{"formula": "ordered AlP0.2As0.6Sb0.2", "sg": "R3m", "xc": "PET-MAD-S 1.6 (machine-learned potential)", "volume per atom [Å³ per atom]": 23.6}
{"formula": "ordered Mo0.5W0.5O3", "sg": "P4mm", "xc": "DFT (r2SCAN)", "volume per atom [Å³ per atom]": 14.0}
{"formula": "In5Ga3Al2Sb10", "sg": "Pm", "xc": "DFT-PBE", "volume per atom [Å³ per atom]": 33.3}
{"formula": "TaGeSi", "sg": "I4mm", "xc": "MACE-MPA-0 (machine-learned potential)", "volume per atom [Å³ per atom]": 15.5}
{"formula": "PdNiAlBi", "sg": "Pmn21", "xc": "DFT-PBE", "volume per atom [Å³ per atom]": 17.5}
{"formula": "AlCo8NbTa2", "sg": "C2/m", "xc": "DFT-PBE", "volume per atom [Å³ per atom]": 12.3}
{"formula": "ordered MoS1.5Se0.5", "sg": "C2/m", "xc": "PBE+D3(BJ)", "volume per atom [Å³ per atom]": 17.9}
{"formula": "ordered LiTa0.5Nb0.5O3", "sg": "R3", "xc": "DFT-PBEsol", "volume per atom [Å³ per atom]": 11.1}
{"formula": "In6Se3Te2S", "sg": "Cm", "xc": "PET-OMat-S+D3(BJ) (machine-learned potential)", "volume per atom [Å³ per atom]": 30.9}
{"formula": "RbO", "sg": "Immm", "xc": "DFT (r2SCAN)", "volume per atom [Å³ per atom]": 22.2}
{"formula": "Ta2O5", "sg": "Cmmm", "xc": "DFT-PBEsol", "volume per atom [Å³ per atom]": 13.8, "measured": "Ta2O5 (Pmmm): volume = 12.73 Å³/atom (diffraction)"}
{"formula": "ordered In0.25Al0.375Ga0.375As", "sg": "C2", "xc": "DFT-PBEsol", "volume per atom [Å³ per atom]": 24.2}
{"formula": "potarite (PdHg)", "sg": "P4/mmm", "xc": "PET-OMAD-S (machine-learned potential)", "volume per atom [Å³ per atom]": 16.9, "measured": "volume = 16.91 Å³/atom (diffraction)"}
{"formula": "InAlGaLi3O6", "sg": "Cm", "xc": "DFT-PBE", "volume per atom [Å³ per atom]": 9.8}
{"formula": "AlGa", "sg": "P4/mmm", "xc": "DFT-PBE", "volume per atom [Å³ per atom]": 17.6}
{"formula": "Rb4Ca3CdCl12", "sg": "Im-3m", "xc": "SevenNet-l3i5+D3(BJ) (machine-learned potential)", "volume per atom [Å³ per atom]": 30.1}
{"formula": "Ni2LaGe2", "sg": "I4/mmm", "xc": "MACE-MPA-0 (machine-learned potential)", "volume per atom [Å³ per atom]": 17.5}
{"formula": "tetragonal tungsten(VI) oxide", "sg": "P4/ncc", "xc": "PET-OMat-S (machine-learned potential)", "remark": "doubtful", "volume per atom [Å³ per atom]": 14.3, "measured": "volume = 13.74 Å³/atom (diffraction)"}
{"formula": "ordered In0.75Ga0.25Se", "sg": "P1", "xc": "PBE+D3(BJ)", "volume per atom [Å³ per atom]": 25.0}
{"formula": "cubic rubidium tetrahydroborate", "sg": "F-43m", "xc": "PET-OMAD-S+D3(BJ) (machine-learned potential)", "volume per atom [Å³ per atom]": 12.6}
{"formula": "ordered Al0.6In0.4P0.6Sb0.4", "sg": "Cm", "xc": "PET-MAD-S 1.6 (machine-learned potential)", "volume per atom [Å³ per atom]": 25.9}
{"formula": "AsP3Nb4O16", "sg": "P1", "xc": "SevenNet-0 (machine-learned potential)", "volume per atom [Å³ per atom]": 13.9}
{"formula": "low cristobalite (silicon dioxide)", "xc": "non-SCC DFTB (tight binding)", "volume per atom [Å³ per atom]": 13.5, "measured": "volume = 14.27 Å³/atom (296 K, diffraction)"}
{"formula": "Ni2GeSi", "sg": "Pmn21", "xc": "PET-OMat-S (machine-learned potential)", "volume per atom [Å³ per atom]": 12.9}
{"formula": "ordered Sn0.25Ge0.75I2", "sg": "R-3m", "xc": "DFT (LDA)", "volume per atom [Å³ per atom]": 35.1}
{"formula": "Co2MoHfSi2", "sg": "Pmn2_1", "xc": "DFT (LDA)", "volume per atom [Å³ per atom]": 12.8}
{"formula": "NbTi2N3", "sg": "Immm", "xc": "DFT-PBE", "volume per atom [Å³ per atom]": 10.0}
{"formula": "hexagonal niobium diboride", "xc": "SevenNet-l3i5 (machine-learned potential)", "volume per atom [Å³ per atom]": 9.4}
{"formula": "Ge", "sg": "Ia-3", "xc": "GFN1-xTB (tight binding)", "volume per atom [Å³ per atom]": 22.6, "measured": "Ge (Fd-3m): volume = 22.64 Å³/atom (298 K, diffraction)"}
{"formula": "ZrCuSiAs", "sg": "P4/nmm", "xc": "SevenNet-l3i5 (machine-learned potential)", "volume per atom [Å³ per atom]": 16.4}
{"formula": "AlH3", "sg": "Fd-3m", "xc": "PET-OMat-S (machine-learned potential)", "volume per atom [Å³ per atom]": 11.7, "measured": "AlH3 (Pnnm): volume = 9.52 Å³/atom (293 K, diffraction)"}
{"formula": "alpha-cadmium sulphate", "sg": "Pmn2_1", "xc": "MACE-MPA-0 (machine-learned potential)", "volume per atom [Å³ per atom]": 12.8, "measured": "volume = 12.12 Å³/atom (diffraction)"}